DFT results

crystal; space group; system; functional; calculated min. direct gap [eV]; experimental value
Ga₂Al₃PAs₄; Imm2; (100) surface, slab thickness = 8.0 Å; PBEsol; 1.470; -
YHOSe; P2₁/m; (100) surface, slab thickness = 10.3 Å; HISS; 4.014; -
diiridium trisulfide; Pbcn; (010) surface, slab thickness = 9.0 Å; N12-SX; 0.847; -
SrCaTe₄; P4/nbm; (100) surface, slab thickness = 10.3 Å; N12; 1.129; -
RbAuCdS2; Pcca; (001) surface, 13.9 Å film; HSE06; 1.270; -
magnesium hexafluorostannate; R3̄; (112̄0) surface, slab thickness = 8.0 Å; HSE12; 7.829; -
KPbBi; P6₃mc; -; HSE03; 0.529; -
In2Al3P3As2; Cm; (010) surface, 4.0 Å film; HSE06; 2.768; -
Ge₂Sb₄STe₇; Pm; -; r2SCAN; 0.340; -
InAl₃P₂As₂; Cm; (010) surface, slab thickness = 8.0 Å; PBEsol; 1.500; -
Ag₂HgGeSe₃Te; Cm; -; HSE06; 0.379; -
CdZn4SSe4; I-4m2; -; HSE06; 2.151; -
CaAuBiSe₃; P2₁/m; -; HSE06; 0.665; -
KNaTl₂O₂; Cm; -; HSE06; 2.480; -
SrTcO₃; C2/m; -; HLE17; 0.637; -
bismuth oxyselenide; C2/c; (001) surface, slab thickness = 11.5 Å; HISS; 2.936; -
BeZn₂Te₃; P3m1; (112̄0) surface, slab thickness = 8.4 Å; HSE06; 2.969; -
Ba₂Ta₂O₇; C2/m; (110) surface, slab thickness = 6.2 Å; PBEsol; 3.913; -
SrHgO₂; -; (11-20) film, thickness ≈ 12 Å; HSE06; 3.844; -
Ge₂SeTe; P2₁/m; sheet, 1L nanosheet; GW (G0W0@r2SCAN); 1.029; -
MgCd₃S₃Se; Cm; (010) surface, slab thickness = 4.1 Å; HSE06; 3.336; -
KInSbH; R3m; (11-20) surface, 9.1 Å film; MS-PBEl; 1.361; -
hexagonal lanthanum tribromide; P6₃/m; (0001) surface, slab thickness = 20.0 Å; r2SCAN+D4; 3.442; bulk LaBr3 (P63/m): band gap = 5.9 eV
barium indium oxide; C2/m; (001) surface, slab thickness = 17.8 Å; PBEsol; 1.040; Ba2In2O5 (Ima2): optical gap = 2.94 eV (at an unstated temperature, by diffuse reflectance spectroscopy, on a polycrystal)